## NiMo (Pm-3m)
vdW-DF-cx results
remark: doubtful: the cell is unstable against strain in DFT
C11: 123.3 GPa
C12: 318.3 GPa
C44: 90.25 GPa

## BiSbSe3, 2D sheet
PBE+D3(BJ) results
effective mass of electrons: 0.12 m_e

## MgCdZn4S6 (R3m)
DFT-LDA results
E_form: -0.94 eV per atom

## Pb3GeSn2 (Imm2)
MS2 results
DOS within ~0.2 eV of EF: 0.179 states/eV per atom

## ordered W0.5Mo0.5Se2, 2D sheet, in the unit cell of WMoS4
GLLB-SC results
effective mass of electrons: 0.63 m_e

## ordered Ge0.125Si0.875 (R3m)
HSE results
calculated smallest valence-to-conduction band gap at the same k-point: 2.069 eV

## Cs2RbNiF5 (P4/mbm)
r²SCAN results
magnetic moment per atom: 0.22 μ_B/atom

## B1 InN
WC results
average volume per atom: 12.5 Å^3/atom
experiment: InN (P63mc): volume = 15.39 Å³/atom (diffraction)

## CoAlO3 (R-3), at p = 9 GPa
GGA-PBEsol results
remark: without LO-TO splitting
highest phonon wavenumber at q = 0 (without LO–TO splitting): 758 cm⁻¹

## ordered In0.5Ga0.5N (P-4m2)
DFT-LDA results
remark: without LO-TO splitting
highest phonon wavenumber at q = 0 (without LO–TO splitting): 632 cm⁻¹

## ordered WS1.5Se0.5, 2D sheet
r²SCAN results
mean in-plane stiffness (2D Young's modulus): 141.6 N/m

## Ta4WN4Cl4 (P3m1), at 4 GPa
rev-vdW-DF2 results
volume change: -7.612 %

## 4H-SiC (P6_3mc), ε_biax = +1.6% in the (11-20) plane, all other strains zero
PBE+rVV10L results
effective mass of electrons: 0.35 m_e
experiment: unstrained SiC (4H, P63mc): electron mass = 0.36 m_e (conductivity)

## ordered PdNiGe0.5Si1.5 (Pm)
SevenNet-l3i5 (machine-learned potential) results
average volume per atom: 14.1 Å^3/atom

## Pb3Sn2TiO9 (Pm), ε_biax = +1.6% in the (001) plane, all other strains zero
HSE03 results
calculated band gap: 2.56 eV

## Na3HfF8 (Cmcm)
DFT-LDA results
remark: doubtful: it includes the strain energy of another functional's geometry
E_form: -3.15 eV per atom

## ordered In1.5Al0.5O3 (R3)
SevenNet-0 (machine-learned potential) results
lowest zone-center optical phonon frequency (negative if imaginary): 123.4 cm⁻¹

## ordered MgGe0.5Si0.5O3 (R3), applied [11-20]–[0001] shear of +1.5%
MACE-MPA-0 (machine-learned potential) results
energy relative to the unstrained structure: 0.574 meV/atom
shear stress: 1.284 GPa

## ScMoC2 (P6_3/mmc)
PET-OMat-S (machine-learned potential) results
bulk modulus: 220 GPa

## Ca4P2O (I4/mmm)
HSE06@PBE results
calculated smallest valence-to-conduction band gap at the same k-point: 2.474 eV

## Pb3S2Te (I4/mmm), -0.5% axial strain in the [001] direction
PET-OMat-S (machine-learned potential) results
energy relative to the unstrained structure: 0.268 meV/atom
tension-positive uniaxial stress: -0.559 GPa

## Mn3ZnN (Pm-3m), in the unit cell of Ni3ZnN
GGA-PBEsol results
DOS within ~0.2 eV of EF: 0.793 states/eV per atom
spin polarization near the Fermi level: -17.63 %
maximum local spin moment: 1.317 Bohr magnetons
experiment: unstrained Mn3ZnN (cubic, Pm-3m): ordered moment = 1 μB (for Mn, 4.2 K, Mn II site)

## wurtzite ZnO, applied [0001]–[11-20] shear of +3.6%
GGA-PBE results
calculated band gap: 0.70 eV
experiment: unstrained ZnO (P63mc): band gap = 3.37 eV (300 K)

## rutile NbO2, at p = 6 GPa
revPBE results
DOS within ~0.2 eV of EF: 0.507 states/eV per atom

## merenskyite (PdTe2)
GGA-PBE results
DOS within ~0.2 eV of EF: 0.491 states/eV per atom
⟨vF⟩: 6.348 10⁵ m/s
intraband plasma frequency ωp (isotropic average): 5.345 eV
unscreened plasma energy in the basal plane: 5.522 eV
unscreened plasma frequency along c: 4.973 eV
product of resistivity and electron mean free path, averaged over directions: 13.81 10⁻¹⁶ Ω m²
experiment: plasma energy = 4.5 eV (in the basal plane, 10 K, infrared reflectivity)

## cubic CaTiO3 (Pm-3m)
HSE03 results
calculated band gap: 3.16 eV
experiment: CaTiO3 (Pnma): band gap = 3.2 eV (powder, 295 K, UV-vis absorption)

## antiperovskite Sr3SnO (Pm-3m), -1% uniaxial strain along [110]
PET-MAD-S 1.6 (machine-learned potential) results
energy relative to the unstrained structure: 0.768 meV/atom
tension-positive uniaxial stress: -0.913 GPa

## ZrNiSi2 (P4mm)
GGA-PBEsol results
ρ: 5.862 g cm⁻³
avg. NN distance rNN: 2.455 Å
unit-cell parameter a: 3.814 Å
length of lattice vector c: 4.013 Å
mean bond length between the Ni site and its 7 nearest neighbours: 2.538 Å

## low quartz (SiO2), ε_biax = -1.2% in the (10-10) plane
GGA-PBE results
energy relative to the unstrained structure: 1.347 meV/atom
mean in-plane stress (negative in compression): -1.128 GPa

## P, 2D sheet, both in-plane lattice constants changed by +1.6%
GGA-PBE results
energy relative to the unstrained structure: 4.598 meV/atom
average in-plane stress (tensile positive): 1.192 N/m

## ZrSi2C3 (I-4m2)
GGA-PBEsol results
remark: doubtful: the gap is so narrow that the bands may be inverted
harmonic mean of the directional hole effective masses: 0.903 m_e

## InGaAlP3 (Imm2)
GGA-PBEsol results
remark: doubtful
effective mass of electrons: 0.17 m_e